## cubic Na$_2$Te (Fm$\bar{3}$m, cubic)
DFT-PBEsol results
lowest Γ-point phonon frequency excluding acoustic modes (imaginary reported as negative): 139.0 1/cm

## anduoite (RuAs$_2$), +2% biaxial strain in the (001) plane
DFT-PBEsol results
strain-induced change in total energy: 16.95 meV atom⁻¹
average in-plane stress (tensile positive): 7.974 GPa

## cubic Li (Fm$\bar{3}$m, cubic), +2.4% biaxial strain in the (110) plane
MEAM (force field) results
cell volume per atom: 22.0 A^3/atom
measured: unstrained Li (Fm-3m): volume = 21.35 Å³/atom (diffraction)

## TaMo2 (I4/mmm)
MACE-MPA-0 (machine-learned potential) results
G$_{Hill}$: 113.4 GPa
E$_{VRH}$: 303.7 GPa
elastic stiffness coefficient c$_{11}$: 518.3 GPa
elastic stiffness coefficient c$_{12}$: 191.1 GPa
elastic stiffness coefficient c$_{13}$: 214.1 GPa
elastic stiffness coefficient c$_{33}$: 561.1 GPa

## GaP, -1.5% biaxial strain in the (001) plane
MACE-MPA-0 (machine-learned potential) results
strain-induced change in total energy: 3.565 meV atom⁻¹
average in-plane stress (tensile positive): -1.838 GPa

## 2H-SiC, at 5 GPa
DFT-PBEsol results
G$_{Hill}$: 188.0 GPa
E$_{VRH}$: 448.1 GPa
elastic stiffness coefficient c$_{11}$: 529.8 GPa
elastic stiffness coefficient c$_{12}$: 129.0 GPa
elastic stiffness coefficient c$_{13}$: 71.58 GPa
measured: SiC (6H, P63mc): Young's modulus = 437 GPa (ceramic, hot pressed, 92% 6H with minor other polytypes, minimal porosity, flexure with strain gages); SiC (phase not stated) at ambient pressure: shear modulus = 170 GPa (polycrystal, 298 K)

## wurtzite ZnS (P6$_3$mc, hexagonal)
GLLB-SC results
electron effective mass: 0.21 mₑ
measured: electron mass = 0.28 m_e (experimental value quoted from Madelung's 1992 compilation)

## BaSr2Al3Ge3H3 (R3)
DFT-PBEsol results
theoretical density: 4.379 g/cc
mean nearest-neighbour distance: 2.130 Å
a: 7.386 Å
unit cell dimension c: 14.79 Å
average distance between Ba and its 3 nearest neighbours: 2.583 Å
average distance between Sr and its 3 nearest neighbours: 2.480 Å

## rhombohedral AlF$_3$
GW (G₀W₀@PBE) results
theoretical band gap: 12.54 eV
measured: band gap = 11.0 eV (approximate value)

## B2 MgAg
optB88-vdW results
bulk modulus B$_0$: 68 GPa
measured: bulk modulus = 66 GPa

## β-Sn, at 2 GPa
DFT (LDA) results
ab-plane ρ × λ: 7.708 10⁻¹⁶ Ω m²
bulk resistivity × MFP, c direction: 8.994 10⁻¹⁶ Ω m²

## rhombohedral Y$_2$C (R$\bar{3}$m, rhombohedral), +3% uniaxial strain along [0001], other dimensions held
DFT-PBEsol results
ab-plane ρ × λ: 14.13 10⁻¹⁶ Ω m²
bulk resistivity × MFP, c direction: 38.20 10⁻¹⁶ Ω m²
strain-induced change in total energy: 5.841 meV atom⁻¹
stress along the uniaxial loading direction (positive for tension): 2.686 GPa

## orthorhombic InI (Cmcm, orthorhombic)
HSE06@PBE results
theoretical band gap: 1.30 eV

## shandite-type Ni$_3$Sn$_2$S$_2$, -1.2% uniaxial strain along [0001]
DFT (LDA) results
density of states within about 0.2 eV of the Fermi energy: 0.485 states/eV per atom
strain-induced change in total energy: 1.031 meV atom⁻¹
stress along the uniaxial loading direction (positive for tension): -1.944 GPa

## zinc-blende CdS (F-43m), at 6 GPa
DFT-PBE results
theoretical smallest direct gap: 1.193 eV
measured: CdS (sphalerite, F-43m) at ambient pressure: band gap = 2.42 eV (298 K)

## tetragonal PtS (P4$_2$/mmc, tetragonal), +1.5% uniaxial strain along [001]
GFN1-xTB (tight binding) results
remark: doubtful: it relaxed to a cell whose proportions differ from the given one's by over 8%
strain-induced change in total energy: 1.171 meV atom⁻¹
stress along the uniaxial loading direction (positive for tension): 1.265 GPa

## rock-salt ScAs, -1% biaxial strain in the (001) plane
DFT-r2SCAN results
ρ$_{ph}$(300 K) in the ab plane: 15.69 μΩ·cm
ρ$_c$ (phonon-limited, 300 K): 17.07 μΩ·cm
electron-phonon mass enhancement parameter λ: 0.100
electron mean free path at room temperature: 32.15 nm
measured: unstrained ScAs (Fm-3m): resistivity = 219 μΩ cm (powder, 300 K, four-lead)

## A15 V$_3$Ir (Pm$\bar{3}$n, cubic)
DFT-r2SCAN results
remark: without LO-TO splitting
highest phonon wavenumber at q = 0 (without LO–TO splitting): 344 1/cm

## trigonal CdZnTe$_2$ (P3m1, trigonal)
PET-OMAD-S (machine-learned potential) results
cell volume per atom: 31.1 A^3/atom

## tetragonal TaAl (P4/mmm, tetragonal)
DFT-PBE results
theoretical band gap: 0.00 eV
measured: TaAl (phase not stated): band gap = 0 eV (metallic, no gap)

## trigonal ZrSiC$_2$ (P3m1, trigonal)
DFT (LDA) results
remark: doubtful
hole effective mass m$_h$* harmonically averaged over directions: 0.371 mₑ

## Mg2ZnO3 (P-3m1)
DFT-r2SCAN results
theoretical band gap: 3.89 eV

## tetragonal TiPdSi (P4/nmm, tetragonal)
PW91 results
remark: doubtful: it includes the strain energy of another functional's geometry
ΔH$_f$: -0.37 eV/atom

## trigonal TaMoN (P3m1, trigonal)
DFT-PBEsol results
remark: without LO-TO splitting
highest phonon wavenumber at q = 0 (without LO–TO splitting): 505 1/cm